Simulation summary

With sX-LDA, we obtain for the (010) surface of InGaAsSb (Cm) (10.8 Å film) a theoretical bandgap of 0.98 eV.
With r²SCAN-L, we obtain for lead replacing zinc in ilmenite zinc tin trioxide (1 in 8) a theoretical largest eigenvalue gap in the neighborhood of the Fermi level of 1.171 eV and a theoretical electronic gap between occupied and empty levels of 1.171 eV. Measurements on undoped ZnSnO3 (R-3) find a band gap of 3.7 eV (powder, optical absorption).
With MS-B86bl, we obtain for the (0001) surface of hexagonal ZrZn3 intermetallic (P6_3/mmc) (8.6 Å film) a theoretical bandgap of 0.00 eV.
With r²SCAN+rVV10, we obtain for orthorhombic rubidium platinum sulfide (Rb2Pt3S4) (Fmmm) a formation energy of -0.88 eV/atom.
With GFN1-xTB (tight binding), we obtain for lead replacing silicon (site 5 of 5) in 15R-carborundum (1 in 35) a theoretical largest eigenvalue gap in the neighborhood of the Fermi level of 2.356 eV and a theoretical electronic gap between occupied and empty levels of 2.356 eV. Experimentally, undoped SiC (15R, R3m) has a band gap of 3.0 eV (indirect).
Calculations on orthorhombic rubidium thallium fluoride (RbTl2F7) (Cmmm) with HSE yield a theoretical bandgap of 3.90 eV.
With HLE17, we obtain for Ba2SiSSe3 (P21/m) a theoretical largest eigenvalue gap in the neighborhood of the Fermi level of 3.177 eV and a theoretical electronic gap between occupied and empty levels of 3.177 eV.
Calculations on cadmium replacing silicon in Cr3Si-type trimolybdenum silicide (25% Cd) with HSE yield a near-Fermi-level density of states (DOS, window half-width ≈ 0.4 eV) of 0.390 states/eV per atom.
With r²SCAN, we obtain for triclinic strontium platinum antimonide (SrPt5Sb) (P-1) a length of lattice vector a of 5.420 Å, a b of 5.420 Å and a unit-cell parameter c of 10.81 Å.
With r²SCAN, we obtain for a neutral vacant oxygen site (site 1 of 4) in orthorhombic In3GeO6 (Cmc2_1) (40-atom cell, from the pure elements) a formation energy of 2.87 eV.
Calculations on a neutral In vacancy (site 3 of 3) in In3GaAl4Sb8 (Pm) (32-atom cell, from the pure elements) with r²SCAN+D4 yield a formation energy of 2.64 eV.
Calculations on the (110) surface of tetragonal Sc3Ru2Cu intermetallic (P4/mmm) (9.1 Å film) with r²SCAN yield a theoretical bandgap of 0.00 eV.
With HSE, we obtain for germanium replacing carbon (site 7 of 7) in rhombohedral TaSi6C7 (R3m) (14.3% Ge) a near-Fermi-level density of states (DOS, window half-width ≈ 0.4 eV) of 0.144 states/eV per atom.
With HISS, we obtain for the (11-20) surface of CsScMnBr6 (P312) (13.6 Å film) a largest local spin magnetic moment μ_spin of 4.703 μ_B.
With HSE, we obtain for a neutral vacant oxygen site (site 1 of 2) in rhombohedral lanthanum yttrium lutetium oxide (La2YLuO6) (R3) (30-atom cell) a theoretical largest eigenvalue gap in the neighborhood of the Fermi level of 3.275 eV and a theoretical electronic gap between occupied and empty levels of 1.590 eV.
Calculations on a neutral hafnium self-interstitial in monoclinic hafnium tungsten oxide (HfWO5) (C2/m) (28-atom cell) with r²SCAN yield a largest displacement magnitude among host-lattice atoms of 0.767 Å.